DFT results

Calculations on the (11-20) surface of Ru2N (R-3m) (6.8 Å film) with WC (remark: doubtful: it includes the strain energy of another functional's geometry) yield a surface energy per unit area of 2.29 J/m2.

Calculations on AlAsIn$_{2}$Sb$_{2}$ (Imm2) with PET-OMat-S (machine-learned potential) yield a volume of 31.7 Å^3/atom.

Measurements on In6P5Sb (alloy, F-43m) find a band gap of 1.03 eV (film, 10 K, fit to optical absorption spectrum). Calculations on In6P5Sb (P1) with PBE0+D4 (remark: doubtful: the step to a band edge, which was taken from another method's bands, may not hold here) yield a theoretical largest eigenvalue gap in the neighborhood of the Fermi level of 1.189 eV and a theoretical energy separation between the highest filled and lowest empty states of 1.189 eV.

With PET-OMat-S (machine-learned potential), we obtain for MgHgSe2 (R3m) a volume of 28.8 Å^3/atom.

With rev-vdW-DF2, we obtain for a 2D sheet of brucite-type CoH$_{2}$O$_{2}$ (layer count 2) a work function Φ of 2.25 eV.

Calculations on a neutral Ti$_{Ta}$ center in C$_{4}$Ta$_{3}$Ti (Pm$\bar{3}$m) (relative to the pure elements, supercell of 32 atoms) with BLYP (remark: doubtful: it includes the strain energy of another functional's geometry) yield a ΔE$_{f}$ of -0.99 eV.

With PET-MAD-S 1.6 (machine-learned potential), we obtain for Mg$_{6}$S$_{5}$Se (P31m) a Hill-averaged shear modulus G$_{H}$ of 19.34 GPa, a polycrystalline Young's modulus (Hill) of 52.00 GPa, a frequency of the highest optical mode at Γ in the computed cell of 346.9 cm⁻¹, an alloy formation enthalpy from the P63mc parent compounds MgSe and MgS of 1.744 meV per atom, a ν (Hill average) of 0.345 and a longitudinal sound speed in the polycrystalline material of 5.970 km s⁻¹.

With GGA-PBE, we obtain for LuNbO4 (P21) a CBM effective mass of 2.07 m0.